formula & symmetry & case & theory & remark & result & experimental value \\
\hline
ordered Rb0.75K0.25I & Cmmm, #65 & biaxially strained by -1% in the (001) plane & MACE-MPA-0 (machine-learned potential) & - & atomic volume 49.8 Å³/atom & - \\
GaAlB2N4 & R3m, #160 & biaxially strained by +0.5% in the (0001) plane & rev-vdW-DF2 & - & computed VBM–CBM gap 2.86 eV & - \\
BaScGeF & P4/nmm, #129 & biaxially strained by +2% in the (110) plane & SevenNet-0 (machine-learned potential) & - & atomic volume 25.7 Å³/atom & - \\
Pt3Rh & Pm-3m, #221 & P = 2 GPa & WC & doubtful & mean Fermi velocity ⟨vF⟩ 3.159 10⁵ m/s & - \\
CaPdTe & P-6m2, #187 & lattice fixed to that of SrPdTe & DFT (r2SCAN) & - & computed VBM–CBM gap 0.00 eV & - \\
Al2B6N5P3 & P3m1, #156 & - & PET-OMAD-S (machine-learned potential) & - & Hill shear modulus 128.1 GPa; Hill Young's modulus EH 318.3 GPa; single-crystal elastic constant C11 340.2 GPa; single-crystal elastic constant C12 143.0 GPa; single-crystal elastic constant C13 80.76 GPa; single-crystal elastic constant C33 592.1 GPa & - \\
Ag2CuAl3 & Cmmm, #65 & - & PET-OMat-S (machine-learned potential) & without LO-TO splitting & ω_max(Γ) 282 cm-1 & - \\
gamma-TiAl & P4/mmm & +3.6% shear strain between [001] and [110] & DFT (r2SCAN) & - & mean NN distance 2.789 angstrom; minimum distance from Ti to its nearest neighbors 2.789 angstrom; d_max from Ti to its first coordination shell 2.892 angstrom & - \\
HfSn2 & Cmcm & -2.25% biaxial strain in the (001) plane, other dimensions held & hybrid DFT (HSE06) & - & computed VBM–CBM gap 0.00 eV & - \\
D0a NbNi3 & - & +2% strain applied along the [010] axis & hybrid DFT (HSE06) & - & computed VBM–CBM gap 0.00 eV & - \\
SrMoF6 & P312 & - & DFT (PBEsol) & - & atomic volume 16.9 Å³/atom & - \\
ZnCN2 & I-42d, #122 & P = 6 GPa & HSE06+BSE & - & electron–hole binding energy of the lowest direct excitonic state 0.738 eV; lowest bright exciton energy 4.621 eV; refractive index at 589 nm including excitonic effects 2.008 & - \\
NaLa2TaS6 & R3, #146 & - & DFT (PBEsol) & - & static dielectric constant κ 22.2 & - \\
TiPtS2Se2 & C2/m, #12 & - & rVV10 & - & E_f -0.74 eV atom⁻¹ & - \\
ZrRhPdAg & Pmmm, #47 & - & DFT (PBEsol) & - & bulk elastic modulus 187 GPa & - \\
CoMn & Pm-3m, #221 & - & DFT (r2SCAN) & - & D_calc 8.245 g/cm³; mean NN distance 2.460 angstrom; a 2.841 angstrom; mean bond length between the Mn site and its 8 nearest neighbours 2.460 angstrom & - \\
YGaN2 & P-4m2 & - & AM05 & - & E_f -0.97 eV atom⁻¹ & - \\
Ca2GaSbO6 & I4/m, #87 & - & mBEEF & - & E_f -2.47 eV atom⁻¹ & - \\
NaGeSb & P63mc, #186 & biaxially strained by +1% in the (0001) plane & PET-OMat-S (machine-learned potential) & without LO-TO splitting & ω_max(Γ) 216 cm-1 & - \\
AgNb3O8 & C2/c, #15 & - & DFT (r2SCAN) & - & average distance d_avg from Ag to the 6 nearest atoms 2.445 angstrom & - \\
Ti6CO2 & P-31m, #162 & - & DFT (PBEsol) & doubtful & ρ(300 K) 110.0 uOhm cm & - \\
V2Ru2Pt3Au & Fmmm, #69 & - & SevenNet-l3i5 (machine-learned potential) & - & Hill shear modulus 84.94 GPa; Hill Young's modulus EH 228.5 GPa; highest Gamma-point phonon wavenumber of the calculated cell 237.2 cm-1; νH 0.345; polycrystalline longitudinal sound velocity 4.849 km/s; shear sound speed (polycrystalline) 2.358 km/s & - \\
Nb5VIn2 & I4/mmm, #139 & - & hybrid DFT (HSE06) & - & polycrystalline longitudinal sound velocity 5.165 km/s; shear sound speed (polycrystalline) 2.550 km/s; Debye temperature ΘD from the average sound velocity 324.3 K & - \\
NiLi3 & P4/mmm & - & hybrid DFT (HSE06) & doubtful: it relaxed to a cell whose proportions differ from the given one's by over 8%; without LO-TO splitting & ω_max(Γ) 367 cm-1 & - \\
Rb2Ca2SbBi & P4mm & +1.5% uniaxial strain along [100] & mTASK & - & computed VBM–CBM gap 3.32 eV & - \\
HfZrSnC & P-3m1, #164 & - & PET-OMat-S (machine-learned potential) & - & Hill shear modulus 81.28 GPa; Hill Young's modulus EH 202.3 GPa; single-crystal elastic constant C11 231.2 GPa; single-crystal elastic constant C12 81.94 GPa; single-crystal elastic constant C13 79.57 GPa; single-crystal elastic constant C33 244.1 GPa & - \\
Y4GePTe2 & P2/m, #10 & - & optPBE-vdW & - & near-Fermi-level density of states (DOS, window half-width ≈ 0.4 eV) 0.296 states/eV per atom & - \\
Ta3Co4Rh & Cmmm, #65 & - & SevenNet-0 (machine-learned potential) & - & bulk elastic modulus 205 GPa & - \\
TiCu2Al & P4/mmm & - & r2SCAN+rVV10 & - & atomic volume 13.6 Å³/atom & TiCu2Al (Fm-3m): volume = 13.66 Å³/atom (diffraction) \\
AgCu5 & P4/mmm, #123 & P = 10 GPa & DFT (PBEsol) & - & atomic volume 11.6 Å³/atom & - \\
Ag2Pb2BrCl5 & Cm, #8 & - & HSEsol & doubtful & directional harmonic mean hole mass ⟨1/mh*⟩⁻¹ 1.014 m_e & - \\
TiNb4 & R-3m, #166 & - & DFT (r2SCAN) & - & ρ(300 K) 54.0 uOhm cm & - \\